Calculated properties

Calculations on alpha-Sn(001) (9.8 Å slab, dangling bonds saturated with H) with PBEsol yield a calculated energy band gap of 0.60 eV. In experiments on bulk Sn (Fd-3m), the band gap is 0 eV (at an unstated temperature).
Calculations on orthorhombic Nb2AsP(100) [#25] (11.8 Å thick layer) with HSE06 yield a calculated energy band gap of 0.00 eV.
With B3LYP, we obtain for trigonal In3AlSe4 [#156] a calculated energy band gap of 1.87 eV.
Calculations on TlSe-type TlInTe2(101) (10.9 Å thick layer) with r2SCAN yield a calculated energy band gap of 1.13 eV. When bulk TlInTe2 (I4/mcm) is measured, the band gap is 0.86 eV (indirect).
Calculations on tetragonal PdF4(100) [#109] (6.6 Å thick layer) with PBE (remark: doubtful: the gap is so narrow that the bands may be crossed or inverted) yield a calculated energy band gap of 0.12 eV.
Calculations on RuCoSi2 [P21] with LDA yield a calculated energy band gap of 0.00 eV.
Calculations on the (100) surface of GeSc2SeTe3 [Imm2] (14.3 Å film) with PBE yield a calculated energy band gap of 0.37 eV.
Calculations on orthorhombic Cd3SeTe2(100) [#44] (9.0 Å thick layer) with HSE06@PBE yield a calculated energy band gap of 2.16 eV.
With PBE, we obtain for tetragonal Ti2Pt2SnPb [#115] a calculated energy band gap of 0.78 eV.
Calculations on a (001) film of NaCl (about 14 Å thick) with PBEsol yield a calculated energy band gap of 5.02 eV.
Calculations on a sheet of α-PtO2 [P-3m1] (2 layers) with HSE06@PBE yield a calculated energy band gap of 3.05 eV. As measured, PtO2 (P-3m1) has a band gap of 1.3 eV (film, optical).
With HSE06@PBE, we obtain for a (110)-oriented slab of BPC2 (t_film ≈ 11 Å, surface ∥ parent {112}_tet) a calculated energy band gap of 0.81 eV.
Calculations on cubic Ba2AgSb(110) [#225] (11.8 Å thick layer) with PBE yield a calculated energy band gap of 0.22 eV.
With r2SCAN, we obtain for rhombohedral CdHgSTe(11-20) [#160] (6.5 Å thick layer) a calculated energy band gap of 1.28 eV.
Calculations on orthorhombic InHClF [#47] with PBE+D3(BJ) yield a calculated energy band gap of 0.00 eV.
Calculations on Cs2KCrF6 [Fm-3m] with r2SCAN yield a calculated energy band gap of 3.56 eV.
Calculations on hexagonal Na3Sb(10-10) [#194] (4.6 Å thick layer) with PBE yield a calculated energy band gap of 0.37 eV. Measurements on bulk Na3Sb (α, P63/mmc) find a band gap of 1.1 eV.
Calculations on cristobalite-type BAsO4(100) (4.5 Å thick layer) with HSE06@PBE yield a calculated energy band gap of 4.69 eV.
With PBE+rVV10L, we obtain for monoclinic Hf2SnS2Se4 [#8] a calculated energy band gap of 0.44 eV.
Calculations on trigonal Si2GeSn(11-20) [#156] (6.1 Å slab, dangling bonds saturated with H) with LDA yield a calculated energy band gap of 2.01 eV.
Calculations on trigonal ZnSiN2(11-20) [#156] (7.6 Å thick layer) with HSE06@PBE yield a calculated energy band gap of 2.51 eV.
Calculations on orthorhombic B3NP2 [#44] with HSE06 yield a calculated energy band gap of 1.51 eV.
With HSE06+D3(BJ), we obtain for trigonal Cd2SeTe [#156] a calculated energy band gap of 1.23 eV.
With LDA, we obtain for an ultrathin sheet of monoclinic Zr2S2SeTe [#6] (number of layers: 3) a calculated energy band gap of 0.00 eV.
Calculations on trigonal Ga2AlAs2Sb(11-20) [#156] (10.3 Å thick layer) with HSE06 yield a calculated energy band gap of 1.24 eV.
With r2SCAN+rVV10, we obtain for tetragonal PbSn4Se5(100) [#139] (8.5 Å thick layer) a calculated energy band gap of 0.96 eV.
Calculations on rhombohedral AsSbSTe2 [#160] with PBE0@PBE yield a calculated energy band gap of 0.85 eV.
With HSE06, we obtain for monoclinic LaCu2InO4 [#12] a calculated energy band gap of 2.34 eV.
Calculations on monoclinic AlCu(001) [#12] (21.6 Å thick layer) with r2SCAN yield a calculated energy band gap of 0.00 eV. In experiments on bulk AlCu (body-centered orthorhombic), the band gap is 0 eV (metallic, no gap).
Calculations on rhombohedral GeBi2Se2Te2 [#160] with HSEsol yield a calculated energy band gap of 0.77 eV.
Calculations on hexagonal HgZnS2(10-10) [#186] (10.2 Å thick layer) with HSE06 yield a calculated energy band gap of 1.66 eV.
With LDA, we obtain for MgCd2Zn3O6 [R3] a calculated energy band gap of 0.62 eV.